{"formula": "InTm2", "sg": "P63/mmc", "case": "at 3 GPa", "xc": "GGA-PBEsol", "atomic volume [Å3/atom]": 25.6, "expt.": "InTm2 (P63/mmc) at ambient pressure: volume = 26.58 Å³/atom (diffraction)"}
{"formula": "LiNaTe", "sg": "P-62m", "xc": "HSE06", "computed min. direct gap [eV]": 3.145}
{"formula": "Sn2GaLa2Ge", "sg": "P-6m2", "xc": "GGA-PBEsol", "wavenumber of the lowest-lying optical phonon at the Brillouin zone centre (negative if imaginary) [cm^-1]": -58.31}
{"formula": "CoYLa", "sg": "Immm", "case": "uniaxially strained by +0.8% along [100]", "xc": "PET-OMat-S (machine-learned potential)", "strain energy [meV per atom]": 0.355, "uniaxial normal stress (compression negative) [GPa]": 0.532}
{"formula": "GaAlLu2N4", "sg": "C2/m", "xc": "LDA (VWN)", "remark": "doubtful", "m_e* [m0]": 0.34}
{"formula": "AgMgSe2O6", "sg": "C2/m", "xc": "SevenNet-l3i5 (machine-learned potential)", "atomic volume [Å3/atom]": 15.8}
{"formula": "Al4SnSiS2", "sg": "I-4", "xc": "r²SCAN-L", "directionally averaged hole effective mass (harmonic mean) [m0]": 0.434}
{"formula": "AlGa3PAs3", "sg": "Pmm2", "xc": "BEEF-vdW", "ΔE_f [eV/atom]": -0.41}
{"formula": "PdY2Ge", "sg": "Amm2", "xc": "vdW-DF", "atomic volume [Å3/atom]": 23.9}
{"formula": "BiAg3Se4", "sg": "C2/m", "xc": "SevenNet-0 (machine-learned potential)", "ΔE_f [eV/atom]": -0.11}
{"formula": "AlCdSbS", "sg": "R3m", "xc": "GGA-PBEsol", "computed min. direct gap [eV]": 0.180}
{"formula": "GaIrCu2", "sg": "P4/mmm", "xc": "GGA-PBEsol", "wavenumber of the lowest-lying optical phonon at the Brillouin zone centre (negative if imaginary) [cm^-1]": 133.4}
{"formula": "Ca2Pt3Sn", "sg": "R-3m", "xc": "SevenNet-l3i5 (machine-learned potential)", "remark": "without LO-TO splitting", "highest-frequency Γ mode without LO–TO splitting [cm^-1]": 220}
{"formula": "PoSe2", "sg": "C2/m", "xc": "HSE06+D3(BJ)", "remark": "doubtful", "directionally averaged hole effective mass (harmonic mean) [m0]": 0.234}
{"formula": "TaAs", "sg": "Immm", "case": "at the lattice parameters of TaSi", "xc": "MS2", "electronic DOS in a window of about ±0.2 eV centered on the Fermi energy [states/eV per atom]": 0.601, "mean carrier speed at the Fermi energy [10⁵ m/s]": 5.045}
{"formula": "GaSnNaF6", "sg": "P3", "xc": "HSE06", "computed band gap [eV]": 5.50}
{"formula": "Co4Mn3Ge", "sg": "I4/mmm", "case": "(100) in-plane biaxial strain of +0.8%", "xc": "PET-OMat-S (machine-learned potential)", "remark": "without LO-TO splitting", "highest-frequency Γ mode without LO–TO splitting [cm^-1]": 286}
{"formula": "β-As2Te3", "sg": "R-3m", "case": "+0.8% biaxial strain in the (0001) plane", "xc": "rVV10", "strain energy [meV per atom]": 0.846, "average in-plane stress (tensile positive) [GPa]": 0.569}
{"formula": "kesterite ZnCu2GeS4", "sg": "I-4", "case": "(100) in-plane biaxial strain of +2%", "xc": "DD-PBE0+SOC", "computed min. direct gap [eV]": 1.590, "expt.": "unstrained ZnCu2GeS4 (I-4): band gap = 2.11 eV (10 K, optical transmission)"}
{"formula": "Li2BeSnTe4", "sg": "I-4", "xc": "GGA-PBEsol", "atomic volume [Å3/atom]": 28.9}
{"formula": "AuSi", "sg": "Immm", "xc": "r²SCAN", "ΔE_f [eV/atom]": 0.09}
{"formula": "AlCu2Ni2", "sg": "I4/mmm", "case": "biaxially strained by +2% in the (001) plane, cell otherwise fixed", "xc": "r²SCAN", "remark": "without LO-TO splitting", "highest-frequency Γ mode without LO–TO splitting [cm^-1]": 314}
{"formula": "AlNiGe", "sg": "F-43m", "xc": "r²SCAN+SOC", "electronic DOS in a window of about ±0.2 eV centered on the Fermi energy [states/eV per atom]": 0.332, "mean carrier speed at the Fermi energy [10⁵ m/s]": 9.139}
{"formula": "SnGa2Sr3Si", "sg": "Imm2", "case": "+1.5% [001]/[100] shear strain", "xc": "r²SCAN", "remark": "without LO-TO splitting", "highest-frequency Γ mode without LO–TO splitting [cm^-1]": 269}